Calculated properties

Crystal  Space group  System  Theory  Remark  Result  experiment
ScCoZn  #74  -  DFT (r2SCAN)  -  unit cell dimension a 5.011 angstrom; lattice constant b 5.168 angstrom; c-axis lattice parameter 6.770 angstrom; crystallographic density Dx 6.413 g/cm^3; nearest-neighbor distance averaged over all atoms 2.571 angstrom; min. Co–1NN distance 2.470 angstrom  -
LaOsAl4  #51  -1.2% (010) biaxial strain  DFT (r2SCAN)  -  unit cell dimension a 7.720 angstrom; lattice constant b 4.228 angstrom; c-axis lattice parameter 7.014 angstrom; crystallographic density Dx 6.341 g/cm^3; nearest-neighbor distance averaged over all atoms 2.615 angstrom; min. Os–1NN distance 2.376 angstrom  -
Sn3Pt2Se10  #164  +2% (0001) biaxial strain  r²SCAN+D3(BJ)  -  unit cell dimension a 3.861 angstrom; c-axis lattice parameter 28.26 angstrom; crystallographic density Dx 6.993 g/cm^3; nearest-neighbor distance averaged over all atoms 2.651 angstrom; min. Sn–1NN distance 2.720 angstrom; d_max from Sn to its first coordination shell 2.728 angstrom  -
CuPt-ordered In2AsSb  -  -  DFT (r2SCAN)  -  unit cell dimension a 4.481 angstrom; c-axis lattice parameter 21.98 angstrom; crystallographic density Dx 5.558 g/cm^3; nearest-neighbor distance averaged over all atoms 2.697 angstrom; min. In–1NN distance 2.646 angstrom; d_max from In to its first coordination shell 2.837 angstrom  -
MgScPt4Ga2  #38  -  DFT (r2SCAN)  -  unit cell dimension a 7.185 angstrom; lattice constant b 3.330 angstrom; c-axis lattice parameter 10.88 angstrom; crystallographic density Dx 12.62 g/cm^3; nearest-neighbor distance averaged over all atoms 2.598 angstrom  -
Cr2GaC MAX phase  -  -2% (0001) biaxial strain  DFT (r2SCAN)  -  unit cell dimension a 2.797 angstrom; c-axis lattice parameter 12.59 angstrom; crystallographic density Dx 7.228 g/cm^3; nearest-neighbor distance averaged over all atoms 2.115 angstrom; min. C–1NN distance 1.947 angstrom; d_max from C to its first coordination shell 1.947 angstrom  unstrained Cr2GaC (P63/mmc): a = 2.88, c = 12.61 Å, density = 6.81 g/cm³ (theoretical density from lattice parameters)
PdNiPtSi2  #26  -1.2% (100) biaxial strain  DFT (r2SCAN)  -  unit cell dimension a 2.951 angstrom; lattice constant b 6.751 angstrom; c-axis lattice parameter 6.607 angstrom; crystallographic density Dx 10.51 g/cm^3; nearest-neighbor distance averaged over all atoms 2.402 angstrom; min. Si–1NN distance 2.385 angstrom  -
HfZrTiNi4As3P  #6  -  DFT (r2SCAN)  -  unit cell dimension a 6.267 angstrom; lattice constant b 3.708 angstrom; c-axis lattice parameter 7.132 angstrom; crystallographic density Dx 8.098 g/cm^3; nearest-neighbor distance averaged over all atoms 2.420 angstrom; lattice parameter β (conventional cell) 91.16 degrees  -
CaMo2O4  #141  -  DFT (PBEsol)  -  unit cell dimension a 6.789 angstrom; c-axis lattice parameter 6.928 angstrom; crystallographic density Dx 6.156 g/cm^3; nearest-neighbor distance averaged over all atoms 2.134 angstrom  -
MnFeCo3Ni3  #99  -  DFT (PBEsol)  -  unit cell dimension a 3.485 angstrom; c-axis lattice parameter 6.957 angstrom; crystallographic density Dx 9.112 g/cm^3; nearest-neighbor distance averaged over all atoms 2.447 angstrom; min. Mn–1NN distance 2.460 angstrom; d_max from Mn to its first coordination shell 2.478 angstrom  -
C12H12S4  #14  at a pressure of 1 GPa  r²SCAN+D3(BJ)  -  unit cell dimension a 6.135 angstrom; lattice constant b 13.61 angstrom; c-axis lattice parameter 12.70 angstrom; crystallographic density Dx 1.786 g/cm^3; nearest-neighbor distance averaged over all atoms 1.238 angstrom; min. S–1NN distance 1.735 angstrom  -
Y2IrPd3  #166  at a pressure of 12 GPa  DFT (r2SCAN)  -  unit cell dimension a 5.214 angstrom; c-axis lattice parameter 13.12 angstrom; crystallographic density Dx 11.12 g/cm^3; nearest-neighbor distance averaged over all atoms 2.765 angstrom; min. Ir–1NN distance 2.655 angstrom; d_max from Ir to its first coordination shell 2.655 angstrom  -
AgC2N3  #62  -1.2% (100) biaxial strain  DFT (r2SCAN)  -  unit cell dimension a 16.19 angstrom; lattice constant b 3.461 angstrom; c-axis lattice parameter 6.125 angstrom; crystallographic density Dx 3.365 g/cm^3; nearest-neighbor distance averaged over all atoms 1.340 angstrom; min. N–1NN distance 1.171 angstrom  AgC2N3 (Pnma): a = 16.133, b = 3.612, c = 5.983 Å (diffraction, on the paper's own axes)
BaRh3Ni2  #191  -  DFT (PBEsol)  -  unit cell dimension a 5.345 angstrom; c-axis lattice parameter 3.959 angstrom; crystallographic density Dx 9.550 g/cm^3; nearest-neighbor distance averaged over all atoms 2.606 angstrom  -
Mn6O  #162  [11-20] axis strained uniaxially by -0.75%  DFT (r2SCAN)  -  unit cell dimension a 4.533 angstrom; c-axis lattice parameter 3.922 angstrom; crystallographic density Dx 8.266 g/cm^3; nearest-neighbor distance averaged over all atoms 1.942 angstrom; min. O–1NN distance 1.938 angstrom; d_max from O to its first coordination shell 1.946 angstrom  -
CrRhPd6  #123  -  DFT (PBEsol)  doubtful  unit cell dimension a 5.433 angstrom; c-axis lattice parameter 3.869 angstrom; crystallographic density Dx 11.54 g/cm^3; nearest-neighbor distance averaged over all atoms 2.704 angstrom  -
BaCrF6  #225  magnetic ordering: 120° spiral  DFT (PBEsol)  -  unit cell dimension a 8.766 angstrom; crystallographic density Dx 2.991 g/cm^3; nearest-neighbor distance averaged over all atoms 1.916 angstrom  -
Pd7Ni  Fm-3m  no spin  DFT (PBEsol)  -  unit cell dimension a 7.666 angstrom; crystallographic density Dx 11.85 g/cm^3; nearest-neighbor distance averaged over all atoms 2.710 angstrom  -
Hg3AsI3  #6  -  DFT (r2SCAN)  -  unit cell dimension a 7.511 angstrom; lattice constant b 4.691 angstrom; c-axis lattice parameter 7.514 angstrom; crystallographic density Dx 6.670 g/cm^3; nearest-neighbor distance averaged over all atoms 2.696 angstrom; lattice parameter β (conventional cell) 96.17 degrees  -
Pb7S5Se2  #12  -1.5% (001) biaxial strain  hybrid DFT (HSE06)  -  unit cell dimension a 18.29 angstrom; lattice constant b 4.199 angstrom; c-axis lattice parameter 10.56 angstrom; crystallographic density Dx 7.803 g/cm^3; nearest-neighbor distance averaged over all atoms 2.962 angstrom; min. S–1NN distance 2.942 angstrom  -
Na2Li2TiS2O2  #12  at a pressure of 12 GPa  DFT (r2SCAN)  -  unit cell dimension a 11.11 angstrom; lattice constant b 3.152 angstrom; c-axis lattice parameter 7.464 angstrom; crystallographic density Dx 3.164 g/cm^3; nearest-neighbor distance averaged over all atoms 2.033 angstrom; min. O–1NN distance 1.798 angstrom  -
Co2Au3In2Bi  #25  at a pressure of 8 GPa  DFT (PBEsol)  -  unit cell dimension a 4.328 angstrom; lattice constant b 6.199 angstrom; c-axis lattice parameter 5.110 angstrom; crystallographic density Dx 13.90 g/cm^3; nearest-neighbor distance averaged over all atoms 2.657 angstrom; min. Au–1NN distance 2.715 angstrom  -
CuN3  #141  at a pressure of 4 GPa  r²SCAN+rVV10  -  unit cell dimension a 7.429 angstrom; c-axis lattice parameter 5.920 angstrom; crystallographic density Dx 4.293 g/cm^3; nearest-neighbor distance averaged over all atoms 1.379 angstrom; min. Cu–1NN distance 1.958 angstrom; d_max from Cu to its first coordination shell 1.958 angstrom  CuN3 (I41/a) at ambient pressure: density = 3.26 g/cm³
C2Cl4N3P  #63  [001] axis strained uniaxially by -1%  HSE06+D3  -  unit cell dimension a 7.289 angstrom; lattice constant b 12.89 angstrom; c-axis lattice parameter 8.679 angstrom; crystallographic density Dx 1.946 g/cm^3; nearest-neighbor distance averaged over all atoms 1.553 angstrom; min. Cl–1NN distance 1.721 angstrom  -